Computed values

zinc-blende SiGe, (110) face, 9.9 Å film, hydrogen-capped by BLYP -> calculated smallest direct gap 1.317 eV
wurtzite cadmium selenide (P6_3mc, hexagonal), (11-20) face, 8.6 Å film by PBE0@PBE -> calculated smallest direct gap 3.062 eV [experimental value: bulk CdSe (wurtzite, P63mc): band gap 1.73 eV]
Cs4RbF5 (C2/m, monoclinic), (010) face, 6.4 Å film by GGA-PBE -> calculated smallest direct gap 3.882 eV
Ga2Al3P2As3 (Cm, monoclinic) by HSE06@PBE -> calculated smallest direct gap 2.541 eV
alpha-sodium aluminate, (11-20) face, 5.7 Å film by r2SCAN meta-GGA -> calculated smallest direct gap 4.454 eV
Bi2SeTe2 (R3m, rhombohedral), nanosheet, 1 layer by DFT-LDA -> calculated smallest direct gap 1.157 eV [experimental value: bulk Bi2SeTe2 (kawazulite, rhombohedral tetradymite-type, R-3m): band gap 0.3 eV (single crystal, 295 K, infrared reflectance with Kramers-Kronig analysis)]
CdZnSeTe (P3m1, trigonal), (11-20) face, 8.7 Å film by PBE+D3(BJ) -> calculated smallest direct gap 1.513 eV
antifluorite Na2S (Fm-3m), (111) surface, 3.8 Å film by LAK -> calculated smallest direct gap 2.744 eV